compound & symmetry & case & method & result & measured \\
\hline
NbCrMo & P3m1 & - & PBEsol & cell volume per atom 15 A^3/atom & - \\
Ti2CuAl & Cmmm & +1.2% uniaxial strain along [100] & PBE & N(E) within ~0.2 eV of E_F 1.071 states/eV per atom; ⟨v_F⟩ 2.905 10⁵ m/s; strain-induced change in total energy 0.656 meV atom⁻¹; σ (uniaxial, tension positive) 1.014 GPa & - \\
B2NAs & C2/m & -3% biaxial strain in the (001) plane & GFN1-xTB (tight binding) & calculated energy band gap 0.0 eV & - \\
K2WCl6 & Fm-3m & (001) in-plane biaxial strain of +1%, no out-of-plane cell relaxation & SevenNet-0 (machine-learned potential) & strain-induced change in total energy 0.464 meV atom⁻¹; ⟨σ_∥⟩ (tension positive) 0.256 GPa & - \\
WSn3S8 & R-3m & (0001)-plane biaxial strain: -2.4% & PBE & lattice parameter along the a axis 7.326 Å; cell length c 18.03 Å; density 4.735 g cm⁻³; mean distance to the closest neighbouring atom 2.499 Å; shortest W–neighbor distance in the first coordination shell 2.423 Å; longest W–X distance (X = first-shell neighbor) 2.423 Å & - \\
InAlSb2 & P-4m2 & (001) in-plane biaxial strain of +1.5%, no out-of-plane cell relaxation & PBEsol & mean distance to the closest neighbouring atom 2.741 Å; shortest Al–neighbor distance in the first coordination shell 2.712 Å; longest Al–X distance (X = first-shell neighbor) 2.712 Å & - \\
2H-WS2 & - & (0001) in-plane biaxial strain of +3%, no out-of-plane cell relaxation & GFN1-xTB (tight binding) & CBM effective mass 0.54 m0 & - \\
Al2O3 & R3m & uniaxial strain ε = -1.2% along [0001] & rigid-ion Morse (force field) & frequency of the lowest Γ-point optical mode (negative values denote imaginary frequencies) 218.0 cm⁻¹ & - \\
bcc Co & - & - & r2SCAN & N(E) within ~0.2 eV of E_F 0.941 states/eV per atom; ⟨v_F⟩ 4.998 10⁵ m/s; degree of spin polarisation around E_F -71.56 %; maximum spin magnetic moment on a single atom 2.032 Bohr magnetons & Co (Im-3m): ordered moment 1.7 μB (film, for Co) \\
Pt2SnTe6 & P-3m1 & -3% uniaxial strain along [1-100], other dimensions held & PBE+D3(BJ) & N(E) within ~0.2 eV of E_F 0.458 states/eV per atom; strain-induced change in total energy 9.725 meV atom⁻¹; σ (uniaxial, tension positive) -3.994 GPa & - \\
NbWS3Se & P3m1 & (0001)-plane biaxial strain: -2% & GFN1-xTB (tight binding) & cell volume per atom 17 A^3/atom & - \\
HfSnSi2O8 & I-4m2 & (001)-plane biaxial strain: -3.6% & PBE & frequency of the lowest Γ-point optical mode (negative values denote imaginary frequencies) 103.4 cm⁻¹ & - \\
NaPbI3 & Pm-3m & - & MS2 & cell volume per atom 49 A^3/atom & - \\
LiV2O4 & Fd-3m & (001)-plane biaxial strain: +0.75% & r2SCAN & net magnetic moment μ 0.4 μB/atom & - \\
orthorhombic perovskite LaScO3 & - & uniaxial strain ε = +3% along [100] & PBEsol & frequency of the lowest Γ-point optical mode (negative values denote imaginary frequencies) 88.39 cm⁻¹ & - \\
TiZn2Ge & P4/mmm & - & SevenNet-0 (machine-learned potential) & arithmetic mean of the Voigt and Reuss shear moduli 12.03 GPa; polycrystalline Young's modulus (Hill) 34.73 GPa; elastic tensor component C11 139.7 GPa; elastic tensor component C12 117.4 GPa; elastic tensor component C13 79.97 GPa; elastic tensor component C33 111.4 GPa & - \\
SnCdSeTe & R3m & - & LDA & N(E) within ~0.2 eV of E_F 0.159 states/eV per atom; ⟨v_F⟩ 4.703 10⁵ m/s; arithmetic mean of the Voigt and Reuss shear moduli 23.19 GPa; polycrystalline Young's modulus (Hill) 61.50 GPa; elastic tensor component C11 91.88 GPa; elastic tensor component C12 43.25 GPa & - \\
LaSi2 & P6/mmm & - & r2SCAN & N(E) within ~0.2 eV of E_F 0.697 states/eV per atom & - \\
Nb2WMoSe8 & Pmm2 & - & rev-vdW-DF2 & N(E) within ~0.4 eV of E_F 0.560 states/eV per atom & - \\
NiPt & R-3m & at 1.5 GPa & MEAM (force field) & cell volume per atom 13 A^3/atom & - \\
paraelectric LiNbO3 & - & pressurized to 8 GPa & HSE06@PBE & calculated energy band gap 4.7 eV & LiNbO3 (R3c) at ambient pressure: optical gap 3.83 eV (optical absorption) \\
ZnPbO2 & P4mm & - & GLLB-SC & calculated energy band gap 3.2 eV & - \\
Zr2TaCo2Si3 & Cmc2_1 & - & PET-OMat-S (machine-learned potential) & K_0 172 GPa & - \\
NaBiHfTiO6 & F-43m & - & PBEsol & E_f -2.5 eV/atom & - \\